compound  space group  case  method  theoretical band gap [eV]  experiment
α-molybdic anhydride  No. 62  +0.8% biaxial strain in the (010) plane  hybrid DFT (HSE06)  3.36  unstrained MoO3 (orthorhombic, Pnma): band gap 3.03 eV (powder, UV-vis diffuse reflectance)
3R-Ta2CS2  R-3m  -  r2SCAN+rVV10  0.00  -
MgTi4N5  No. 71  -  hybrid DFT (HSE06)  0.00  -
Mg2ZrGeO6  No. 146  -  AM05  3.88  -
AlB2-type manganese diboride  -  -  SCAN  0.00  band gap 0 eV (a metal, no gap)
Cd5HgS5Te  No. 156  -  vdW-DF2  0.00  -
hexagonal tantalum heminitride  No. 162  -  HSE12  0.00  Ta2N (hexagonal, P63/mmc): band gap 0 eV (metallic, no gap)
Ca2Y2O4IBr  No. 99  -  hybrid DFT (HSE06)  3.96  -